phonons alone in PBEsol, with the spins held in order, at 300 K gives Fe4CoGe2 [R-3m] an electronic mean free path ℓ (300 K, phonon scattering only) of 6.5 nm and a resistivity due to electron-phonon scattering at 300 K of 19.89 micro-ohm cm.

phonons alone in PBEsol, with the spins held in order, at 300 K predicts that Fe5SiB2 [I4/mcm] has an electronic mean free path ℓ (300 K, phonon scattering only) of 2.5 nm and a resistivity due to electron-phonon scattering at 300 K of 69.09 micro-ohm cm. In the lab, Fe5SiB2 (I4/mcm) shows a resistivity of 120 μΩ cm (polycrystal, 295 K).

phonons alone in PBEsol, with the spins held in order, at 300 K predicts that Ni3Pd4 [C2/m] has an electronic mean free path ℓ (300 K, phonon scattering only) of 53.7 nm and a resistivity due to electron-phonon scattering at 300 K of 3.10 micro-ohm cm.

phonons alone in PBEsol, with the spins held in order, at 300 K predicts that FeCr2Te4 [C2/m] (remark: relaxed again to an a axis 8% shorter than its try's) has an electronic mean free path ℓ (300 K, phonon scattering only) of 5.2 nm and a resistivity due to electron-phonon scattering at 300 K of 88.17 micro-ohm cm.

phonons alone in PBEsol, with the spins held in order, at 300 K predicts that Co4Pt5 [I4/mmm] has an electronic mean free path ℓ (300 K, phonon scattering only) of 23.9 nm and a resistivity due to electron-phonon scattering at 300 K of 6.77 micro-ohm cm.

phonons alone in PBEsol, with the spins held in order, at 300 K gives FePd [P4/mmm] an electronic mean free path ℓ (300 K, phonon scattering only) of 54.9 nm and a resistivity due to electron-phonon scattering at 300 K of 3.50 micro-ohm cm.

phonons alone in PBEsol, with the spins held in order, at 300 K gives FeNi2Pt [P4_2/mmc] an electronic mean free path ℓ (300 K, phonon scattering only) of 35.5 nm and a resistivity due to electron-phonon scattering at 300 K of 4.47 micro-ohm cm.

phonons alone in PBEsol, with the spins held in order, at 300 K predicts that FeCoNi2 [I4/mmm] has an electronic mean free path ℓ (300 K, phonon scattering only) of 70.0 nm and a resistivity due to electron-phonon scattering at 300 K of 1.98 micro-ohm cm.